## orthorhombic AlB3As4 (space group Pmm2, No. 25)
GFN1-xTB (tight binding) results
volume: 17.8 Å³/atom

## rhombohedral MnCdSeTe (space group R3m, No. 160), [0001] axis strained uniaxially by +1%
PBE+U results
remark: not the ground state
hole mass (harmonic mean over directions): 0.185 m_e
largest spin moment on one atom: 4.585 μB

## tetragonal FeMnMo4B4 (space group P4/m, No. 83)
DFT-r2SCAN results
net moment: 0.48 μB/atom

## tetragonal ZnPb3S2Te2 (space group P4/mmm, No. 123)
revTPSS results
density of states within about 0.2 eV of the Fermi level: 0.239 states/eV per atom

## CuZr (space group Pm-3m)
LAK results
volume: 18.2 Å³/atom

## cubic HfPbO3 (space group Pm-3m, No. 221)
PW91 results
volume: 14.4 Å³/atom
experiment: HfPbO3 (Pbam): volume = 14.12 Å³/atom (diffraction)

## monoclinic CSi3O8 (space group C2, No. 5)
DFT-PBEsol results
mean distance from the C site to its 4 nearest neighbours: 1.391 Å

## trigonal ZnCd7Se8 (space group P3m1, No. 156)
DFT-PBEsol results
volume: 27.5 Å³/atom

## ZnSiN2 (space group R3m)
DFT-PBE results
hole mass (harmonic mean over directions): 0.590 m_e

## monoclinic AlGaGd2O6 (space group Cm, No. 8)
DFT-PBEsol results
largest spin moment on one atom: 6.778 μB

## monoclinic AuLiS2 (space group C2/c, No. 15)
HSE06@PBE results
calculated band gap: 1.17 eV

## tetragonal HgMg2SeTe2 (space group I-4m2, No. 119)
PET-MAD-S 1.6 (machine-learned potential) results
volume: 31.7 Å³/atom